Simulation summary

* SrPAs [Cmcm, #63]: HSE06 (remark: doubtful: it includes the strain energy of another functional's geometry) formation energy -0.57 eV per atom
* CaLa2Cu [P4/mmm, #123]: r2SCAN resistivity times mean free path, ρλ (along c) 26.93 10⁻¹⁶ Ω m²
* ZnIn2SnAs4 [I-42m, #121]: HSE06 volume 27.0 Å³ per atom
* Rb2SeCl4IBr [I4mm, #107]: EV93 mean electronic relative permittivity 3.751, long-wavelength refractive index (mean over directions) 1.937
* NaAgH3 [I4/mmm]: PET-OMat-S (machine-learned potential) lowest optical phonon at the zone centre (negative if imaginary) 132.9 cm⁻¹
* LiNbOsPb [F-43m, #216]: rev-vdW-DF2 Poisson's ratio (Hill average) 0.349, longitudinal speed of sound in a polycrystal 4.252 km/s, transverse speed of sound in a polycrystal 2.046 km/s, elastic Debye temperature 266.3 K
* monoclinic Cu2GeS3, +0.5% biaxial strain parallel to (010): HSE06 calculated band gap 1.32 eV [observed: unstrained Cu2GeS3 (Cc): band gap 1.65 eV (powder, 295 K, quantum-efficiency edge)]
* V2Al [Cmcm, #63]: r2SCAN calculated band gap 0.00 eV
* In4PAsSb2 [Pmm2, #25]: LDA volume 29.9 Å³ per atom
* CuInSSe [Cc]: HSE06 density 5.192 g/cm³, mean distance to the nearest neighbour 2.402 Å, lattice constant a 8.046 Å, lattice constant b 8.049 Å, lattice constant c 6.995 Å, β of the conventional cell 125.2 °
* ScPdIn5 [P4/mmm]: LDA formation energy -0.41 eV per atom
* TaReS3Se [P3m1, #156]: rVV10 volume 20.0 Å³ per atom
* Rh2PdAuNi4Ge4 [I4mm, #107], +1.6% biaxial strain in (001), no Poisson relaxation: r2SCAN mean distance to the nearest neighbour 2.402 Å, shortest distance from Ge to its first shell of neighbours 2.360 Å, longest distance from Ge to its first shell of neighbours 2.695 Å
* In2Al4P5As [P3m1]: r2SCAN (remark: without LO-TO splitting) highest zone-center phonon frequency 470 cm⁻¹
* V4Fe3Co3Al2 [I4/mmm, #139]: r2SCAN (remark: doubtful) net magnetic moment 0.41 μB per atom
* scheelite-type YVO4 [I4_1/a, #88], -2% biaxial strain parallel to (100): r2SCAN energy relative to the unstrained cell 6.832 meV/atom, mean in-plane stress, positive in tension -4.675 GPa